First-principles data

BiBr3 (C2/m), freestanding sheet, 2L; r2SCAN+D3(BJ); electron effective mass 0.52 m0
Ga2Al3P4As (R3m); PET-OMat-S (machine-learned potential); modulus of rigidity (Hill average) 46.51 GPa; aggregate Young's modulus Y (VRH) 116.0 GPa; single-crystal elastic constant C11 146.3 GPa; single-crystal elastic constant C12 46.24 GPa; single-crystal elastic constant C13 36.16 GPa; single-crystal elastic constant C33 156.1 GPa
SnGeS2 (Cm); SevenNet-l3i5 (machine-learned potential) (remark: doubtful: it relaxed to a cell whose proportions differ from the given one's by over 8%); V/N 24 A^3/atom
ZrTiW2N2 (Amm2), (010) surface, 10.6 Å film; PBE (remark: doubtful: the cells may differ in a second way, such as a distortion that only some of them made, so their differences needn't come from the stated change); electron work function 4.2 eV
zinc-blende GaSb (F-43m), (110) surface, 8.8 Å film; HSE06; ionisation energy 4.9 eV; vs measured: ionisation energy 4.91 eV ((110) face)
YGaInN3 (Cc); PBE; V/N 15 A^3/atom
FeCo2 (P-6m2); PBEsol; magnetic moment 1.5 μ_B/atom
InBi (110) (F-43m), 14.2 Å thick film; PBEsol; surface energy 0.3 J/m^2
WSSe (P-3m1), sheet, 1 layer; LDA; energy of cleavage 0.2 J/m^2
Sn3Ge3P8 (P-6); MACE-MPA-0 (machine-learned potential); V/N 28 A^3/atom
Ni2MnGa (100) (I4/mmm), 7.5 Å thick film; PBEsol; DOS within ~0.2 eV of EF 0.742 states/eV per atom; spin polarization ratio near the Fermi energy -8.32 %; largest on-site spin moment 3.649 μ_B
AlBN2 (P3m1), (0001) biaxial strain ε∥ = -2%, ordered-cell indexing; HSE06@PBE; calculated largest Eg near the Fermi energy 4.925 eV; calculated energy gap between occupied and unoccupied states 4.925 eV
α-MoO3 (Pnma), freestanding sheet, 1-layer-thick film; optB88-vdW; energy of cleavage 0.5 J/m^2
Ba2TiNbO6 (P4/mmm); MACE-MPA-0 (machine-learned potential); modulus of rigidity (Hill average) 85.83 GPa; aggregate Young's modulus Y (VRH) 217.6 GPa; single-crystal elastic constant C11 271.9 GPa; single-crystal elastic constant C12 94.05 GPa; single-crystal elastic constant C13 97.68 GPa; single-crystal elastic constant C33 279.5 GPa
CsRbPbSnCl6 (P2/m); PBEsol; heat of formation -1.5 eV/atom
NaCl-type LaSe; PBE; V/N 28 A^3/atom; vs measured: volume 27.65 Å³/atom (diffraction)